crystal; space group; case; functional; remark; volume [Å³ per atom]; experimental value
Mo3Rh2Cu3; P-4m2; -; BEEF-vdW; -; 14.2; -
CdHg2ZnTeS3; Amm2; -; Stillinger-Weber (force field); -; 25.8; -
PbV3; Cmcm; -; r2SCAN; -; 16.0; PbV3 (Pm-3n): volume 15.04 Å³/atom (diffraction)
CuMg2Pt5; I4/mmm; -; rVV10; -; 15.7; -
Sc2FeAuC; P4/mmm; at 4 GPa; PET-OMat-S (machine-learned potential); -; 15.0; -
SrPdNi; Imma; -; r2SCAN; -; 18.4; -
ordered InP0.75As0.25; P3m1; +1.6% [0001] uniaxial strain; PBEsol; -; 26.3; -
MgP2Zn2; P-3m1; -; TM; doubtful: the cell isn't fully relaxed; 16.8; -